DFT results

formula; space group; system; method; result; lab value
tetragonal AlInN2; P-4m2, #115; keeping the ScInN2 lattice; revPBE; lowest ω_opt(Γ) (< 0 if imaginary) 181.8 1/cm; -
tetragonal Nb2Ru3Co3; P-4m2, #115; -; PET-OMat-S (machine-learned potential); atomic volume 14 Å³ per atom; -
monoclinic InGa2AlO6; Cm, #8; +0.5% isotropic strain within the (001) plane; PBEsol; atomic volume 11 Å³ per atom; -
half-Heusler DyNiSb; -; -; PBE; magnetization M 1.7 Bohr magnetons per atom; -
trigonal Cu2ZrP2; P-3m1, #164; -0.8% isotropic strain within the (0001) plane; MACE-MPA-0 (machine-learned potential); atomic volume 15 Å³ per atom; -
rhombohedral Mg3Pb5S7Se; R3m, #160; +0.8% isotropic strain within the (0001) plane; PET-MAD-S 1.6 (machine-learned potential); atomic volume 24 Å³ per atom; -
CuInP2Se6 (copper indium phosphorus selenide); -; nanosheet, +2% uniaxial strain along the shortest lattice vector; HSE06; VBM depth below vacuum 5.8 eV; -
gamma′-trinickel aluminide; Pm-3m, #221; -; MACE-MPA-0 (machine-learned potential); "polycrystalline shear modulus in the Voigt-Reuss-Hill approximation 75.22 GPa; isotropic Young's modulus in the Voigt–Reuss–Hill (VRH) scheme 195.2 GPa; single-crystal elastic constant C11 207.8 GPa; single-crystal elastic constant C12 136.8 GPa; single-crystal elastic constant C44 123.7 GPa"; shear modulus = 77.3 GPa (L1_2), Young's modulus = 203.1 GPa (polycrystal, 298 K), C11 = 227 GPa (γ'), C12 = 149 GPa, C44 = 125.8 GPa (cubic L12, single crystal)